Calculated properties

Sn2PtS6 (C2/m) was studied in DD-r2SCANH, where its calculated min. direct gap equals 2.532 eV.

Within hybrid DFT (HSE06), Cu4Al2InBS8 (C2) ((001)-plane biaxial strain: +0.5%) is found to have a calculated min. direct gap of 2.656 eV.

Within sX-LDA, M'-YTaO4 (P2/c) is found to have a calculated min. direct gap of 5.776 eV. When YTaO4 (C2/c) is measured, the optical gap is 5.0 eV (single crystal, absorption edge from Tauc plots of polarized transmittance).

Pb6Mg2TeSSe6 (I4mm) (in the Pb6Cd2TeSSe6 lattice) was studied in DFT (LDA), where its calculated min. direct gap equals 0.292 eV.

RbPbAs (P6_3mc) was studied in rSCAN, where its calculated min. direct gap equals 0.717 eV.

Cs2GeCl3Br (I4mm) was studied in B3LYP, where its calculated min. direct gap equals 2.860 eV.

Within GW (G0W0@PBEsol), pyrite-type GeN2 (Pa-3) ((001)-plane biaxial strain: +1%) is found to have a calculated min. direct gap of 3.966 eV.

Within rev-vdW-DF2, In2ZrCl6 (P-31m) (external pressure of 3 GPa) is found to have a calculated min. direct gap of 1.673 eV.